Calculated properties

When HfNiGe (space group F-43m) is calculated with SCAN, the calculated bandgap energy is 0.75 eV.

We ran PET-OMAD-S (machine-learned potential) on Al3P2As (space group P3m1) and found that its ΔH_f is -0.52 eV atom⁻¹.

We ran GGA-PBEsol on AlNbC2 (space group P3m1) and found that its elastic constant C13 is 130.1 GPa, its elastic constant C33 is 238.6 GPa, its elastic constant C44 is 103.6 GPa, its Drude plasma energy ħω_p averaged over directions is 2.597 eV, its unscreened plasma energy in the basal plane is 2.605 eV and its unscreened plasma frequency along c is 2.583 eV.

When tetragonal titanium hydride is calculated with GGA-PBEsol (remark: without LO-TO splitting), the highest phonon wavenumber at q = 0 (without LO–TO splitting) is 1372 cm⁻¹.

We ran GGA-PBEsol on delafossite PtCoO2 (remark: doubtful) and found that its resistivity ρ at 300 K is 3.8 μΩ-cm. Measurements on PtCoO2 (R-3m) find a resistivity of 1.8 μΩ cm (delafossite 3R, single crystal, in the basal plane, 295 K, electrical transport).

We ran PW91+SOC on niobium trialuminide (space group I4/mmm) (fixed CuAl3 cell) (remark: doubtful) and found that its density of states N(E) averaged over approximately E_F ± 0.2 eV is 0.134 states/eV per atom.

When Nb3Al5 (space group P4/mmm) is calculated with r²SCAN, the density of states N(E) averaged over approximately E_F ± 0.2 eV is 0.438 states/eV per atom, the Hill shear modulus is 68.67 GPa, the Young's modulus (Voigt–Reuss–Hill average) is 177.5 GPa, the elastic constant C11 is 190.8 GPa, the elastic constant C12 is 154.0 GPa and the elastic constant C13 is 95.58 GPa.

We ran PBEsol on HSE06 bands with spin–orbit coupling on InAlPAs (space group Pmm2) (-1% isotropic strain within the (001) plane) and found that its direction-averaged μ_e at 300 K is 372.3 cm²/Vs, its average electron mobility in the strained plane at 300 K is 305.8 cm²/Vs, its electron mobility μ_⊥ (perpendicular to the strained plane, T = 300 K) is 505.5 cm²/Vs, its μ_h (300 K, directional average) is 277.9 cm²/Vs, its hole mobility at 300 K averaged over directions in the strained plane is 315.8 cm²/Vs and its hole mobility μ_⊥ at 300 K (perpendicular to the strain plane) is 202.1 cm²/Vs.

We ran GGA-PBEsol on dibarium nitride (space group R-3m) (biaxially strained by +3% in the (0001) plane, cell otherwise fixed) and found that its density of states N(E) averaged over approximately E_F ± 0.2 eV is 0.634 states/eV per atom, its Fermi velocity averaged over the Fermi surface is 2.767 10⁵ m/s, its Drude plasma energy ħω_p averaged over directions is 2.102 eV, its unscreened plasma energy in the basal plane is 2.487 eV, its unscreened plasma frequency along c is 0.942 eV and its bulk resistivity × MFP, directional mean is 32.99 10⁻¹⁶ Ω m².

When Hg2ZnTe3 (space group I-4m2) is calculated with PET-OMAD-S (machine-learned potential), the volume is 32.3 Å³/atom.

When K2Te (space group Fm-3m) is calculated with PET-OMat-S (machine-learned potential), the volume is 46.5 Å³/atom. In experiments on it, the volume is 46.50 Å³/atom (diffraction).

We ran TPSS on anatase TiO2 (space group I41/amd) and found that its calculated E_g (direct) is 2.542 eV. As measured, it has a smallest direct gap of 3.5 eV (anatase).